TGG (Tb3Ga5O12); PBEsol+SOC; magnetic moment: 0.9 μB/atom
InAlZnO4 in R3m, #160; DFT (PBEsol); ΔE_f: -2.1 eV per atom
K2BaIrO4 in I-4m2; AK13 (remark: doubtful); hole eff. mass (directional harmonic avg.): 6.738 m_e
CrB in Cmcm, #63, under +4.5% shear between [001] and [010]; PET-OMAD-S (machine-learned potential); energy relative to the unstrained structure: 10.39 meV per atom; shear stress: 9.048 GPa
double perovskite MgLa2GeO6, -2% (0001) biaxial strain; r2SCAN meta-GGA; calculated band gap: 4.8 eV
BaCeFe2O6 in P4/mmm; DFT (PBEsol) (remark: doubtful); magnetic moment: 0.5 μB/atom
AgGaSe2 in P3m1, #156; DFT (PBEsol); V/N: 21 Å³ per atom [observed: AgGaSe2 (I-42d): volume 24.42 Å³/atom (diffraction)]
Cs2TlCl5 in I4mm, #107, ε_[110] = -0.75%, uniaxial; HSE06 hybrid DFT; V/N: 38 Å³ per atom [observed: unstrained Cs2TlCl5 (Pnma): volume 32.49 Å³/atom (diffraction)]
SrScS2 in R-3m, #166; DFT (PBEsol); ΔE_f: -2.1 eV per atom
In2Al4As5Bi in P3m1, #156, -1.5% (0001) biaxial strain; HSE06 hybrid DFT; calculated band gap: 0.4 eV
Sc3RuCo2Ga3 in P-62m, #189; SevenNet-l3i5 (machine-learned potential); bulk modulus: 131 GPa
Pd3NiCu2 in P4/mmm; LDA (VWN); magnetic moment: 0.2 μB/atom
wurtzite-stannite MgCu2SiS4, +1.5% (100) biaxial strain; DFT (PBEsol); V/N: 19 Å³ per atom [observed: unstrained MgCu2SiS4 (Pmn21): volume 18.83 Å³/atom (293 K, diffraction)]
Ca3MgZn2N2As2 in Pm; GLLB-SC; calculated lowest direct bandgap: 1.311 eV
CsCl-type RuSi in Pm-3m; DFT (PBEsol); calculated band gap: 0.0 eV [observed: RuSi (P213): band gap 0.26 eV (electrical transport)]
LuAlC in Cmcm; HISS; calculated band gap: 0.0 eV
Ba2BiNbO6 in I4/m, #87; MACE-MPA-0+D3(BJ) (machine-learned potential); ΔE_f: -2.7 eV per atom
C17H22B10 in P-1, #2, P = 4 GPa; DFT-LDA; calculated band gap: 1.6 eV
SnGe4Se4Te in R3m, #160; r2SCAN+rVV10; CBM effective mass: 0.36 m_e
W2MoSi5C8 in R3m; PET-OMAD-S (machine-learned potential); ΔE_f: 0.1 eV per atom
LaBi in Fm-3m; r2SCAN meta-GGA; V/N: 37 Å³ per atom
CuTiNS in R-3m; r2SCAN meta-GGA; a-axis length: 3.500 Å; c lattice constant: 28.90 Å; crystallographic density D_x: 5.119 g/cm³; mean NN distance: 2.131 Å; minimum distance from Ti to its nearest neighbors: 1.979 Å; maximum distance from Ti to its first-shell neighbors: 2.048 Å
TaMnIrNi in Pmmm, #47; DFT (PBEsol) (remark: without LO-TO splitting); highest Γ-point phonon frequency: 258 1/cm
Pb3MgS4 in P4/mmm, #123, +2% (001) biaxial strain; r2SCAN meta-GGA; hole eff. mass (directional harmonic avg.): 0.161 m_e; energy relative to the unstrained structure: 8.370 meV per atom; ⟨σ_∥⟩ (tension positive): 2.603 GPa